Task: estimate the r2SCAN+D3(BJ)-ATM result for BaZnBO3F (space group P-6, hexagonal) (+3% biaxial strain in the (11-20) plane).
Answer: static dielectric constant 12

Task: estimate the GGA-PBEsol result for LiTaOsSi (space group F-43m).
Answer: static dielectric constant 36

Q: What does r2SCAN meta-GGA give for NaBiW2O8 (space group I-4, tetragonal)?
A: The static dielectric constant is 31.
Experiment gives Na0.5Bi0.5WO4 (tetragonal scheelite, I41/a) a static permittivity of 25.7 (ceramic, TE01delta dielectric resonator).

Task: estimate the N12 result for BaCaSe2 (space group P6_3/mmc, hexagonal) (on the lattice of BaCaS2).
Answer: static dielectric constant 11

Task: estimate the GGA-PBEsol result for SrCa2Te3 (space group Immm).
Answer: static dielectric constant 12

Task: estimate the r2SCAN+D3(BJ) result for Mg2V2O7 (space group C2/m) (-1.5% biaxial strain in the (100) plane).
Answer: static dielectric constant 52
When unstrained Mg2V2O7 (P-1) is measured, the static permittivity is 10.5 (polycrystal, microwave dielectric measurement).

Q: What does r2SCAN meta-GGA give for wurtz-stannite MgCu2SiSe4 (+2.4% uniaxial strain along [010], other dimensions held) (remark: doubtful)?
A: The static dielectric constant is 9.

Task: estimate the GGA-PBEsol result for 10H-SiC (space group P3m1, trigonal) (at 12 GPa).
Answer: static dielectric constant 10
Experimentally, SiC (6H, P63mc) at ambient pressure has a static permittivity of 9.7.

Task: estimate the r2SCAN+D3(BJ)-ATM result for CaSiTeO6 (space group P-6c2, hexagonal).
Answer: static dielectric constant 9

Task: estimate the GGA-PBEsol result for K2HfCl4Br2 (space group I4/m, tetragonal).
Answer: static dielectric constant 8

Q: What does GGA-PBEsol give for BaMg3Se4 (space group P6_3/mmc, hexagonal)?
A: The static dielectric constant is 18.

Q: What does GGA-PBEsol give for InAl5N6 (space group P31m, trigonal)?
A: The static dielectric constant is 9.

Task: estimate the GGA-PBEsol result for LiHfNO (space group Pmmn, orthorhombic) (remark: doubtful: two programs disagree under PBEsol).
Answer: static dielectric constant 33

Q: What does r2SCAN meta-GGA give for Y4S2TeSeH4 (space group C2/m, monoclinic) (on the lattice of La4S2TeSeH4)?
A: The static dielectric constant is 38.

Task: estimate the GGA-PBEsol result for Rb2In2SiGe3O12 (space group P1).
Answer: static dielectric constant 9

Q: What does GGA-PBEsol give for CaAlNO (space group Pmc2_1, orthorhombic)?
A: The static dielectric constant is 10.

Q: What does r2SCAN meta-GGA give for BeCdGeS3O (space group P1, triclinic) (+1% biaxial strain in the (010) plane)?
A: The static dielectric constant is 9.

Task: estimate the r2SCAN meta-GGA result for Ba2CdB2O6 (space group C2/m) (+1% uniaxial strain along [010]).
Answer: static dielectric constant 12

Task: estimate the GGA-PBEsol result for AcSBr (space group P4/nmm, tetragonal) (+1.2% uniaxial strain along [001]).
Answer: static dielectric constant 13

Task: estimate the r2SCAN meta-GGA result for GaAlN2 (space group R3m) (+1% biaxial strain in the (10-10) plane).
Answer: static dielectric constant 9

Q: What does r2SCAN+D4 give for Ba2ZnF6 (space group P-3m1)?
A: The static dielectric constant is 13.

Task: estimate the GGA-PBEsol result for orthorhombic YAlO3 (at 9 GPa).
Answer: static dielectric constant 15
Measurements on YAlO3 (orthorhombic, Pnma) at ambient pressure find a static permittivity of 16 (at 1 MHz).

Q: What does r2SCAN+D3(BJ)-ATM give for GaP (space group P4_2/mnm, tetragonal)?
A: The static dielectric constant is 11.
Experimentally, GaP (zincblende, F-43m) has a static permittivity of 11 (300 K).

Task: estimate the r2SCAN+D3(BJ) result for Ra2MgCaSe4 (space group P2/m).
Answer: static dielectric constant 17